Within PET-MAD-S 1.6 (machine-learned potential), InPtRh₂ [I4/mmm] (remark: without LO-TO splitting) is found to have a top zone-centre optical mode of 220 1/cm.
PdZrBa₂O₆ [Fm-3m] was studied in PET-OMat-S+D3(BJ) (machine-learned potential), where its volume equals 13.9 Å3/atom.
germanium diselenide [I-42d] (+3% (110) biaxial strain) was studied in MN15, where its computed E_g equals 4.08 eV. Experiment gives unstrained GeSe2 (amorphous) an optical gap of 2.25 eV.
YGaF6 [Fm-3m] was studied in GGA-PBEsol, where its volume equals 16.6 Å3/atom.
NiPd₂Sc₃ [P4/mmm] (uniaxial strain ∥ [110]: -2%) was studied in r²SCAN, where its average transverse strain equals 0.678 %.
AlAuNb [P6₃/mmc] was studied in r²SCAN, where its E_form equals -0.33 eV per atom.
Within DFT-LDA, 1T-PdSe2 [P-3m1] (+1.5% shear strain between [0001] and [1-100]) is found to have a N(E) within ~0.2 eV of E_F of 0.413 states/eV per atom, an average v_F of 5.147 10⁵ m/s, a strain energy per atom of 0.387 meV/atom and a shear stress σ_s of 0.519 GPa.
Within GGA-PBEsol, Zn₃MgSe₂Te₂ [P3m1] is found to have a bulk modulus K of 51 GPa.
Within DFT-LDA, anhydrite (calcium sulfate) (uniaxial strain ∥ [100]: -0.8%) is found to have a volume of 12.1 Å3/atom. Measurements on unstrained CaSO4 (Cmcm) find a volume of 12.73 Å³/atom (diffraction).
Within SG4, AlIn₂P₂As [P-3m1] (remark: without LO-TO splitting) is found to have a top zone-centre optical mode of 281 1/cm.
Within GGA-PBEsol, InGaAlN3 [Cm] (+1.6% biaxial strain in the (010) plane) is found to have a computed E_g of 1.01 eV.
Within r²SCAN, GaAuSe₂ [I-42d] (cell parameters taken from AgGaSe₂) (remark: without LO-TO splitting) is found to have a top zone-centre optical mode of 230 1/cm.
PtPdEu₂Ge₆ [Amm2] was studied in GGA-PBEsol, where its E_form equals -0.70 eV per atom.
BiSn₂SbS₅ [R3m] was studied in r2SCAN+rVV10, where its E_form equals -0.41 eV per atom.
ScAg2Al3 [P6/mmm] was studied in HSE, where its lowest zone-center optical phonon frequency (negative if imaginary) equals -25.96 1/cm.
ordered Ta₀.₅Nb₀.₅Mo₂ [P-3m1] was studied in optB88-vdW, where its N(E) within ~0.2 eV of E_F equals 0.527 states/eV per atom.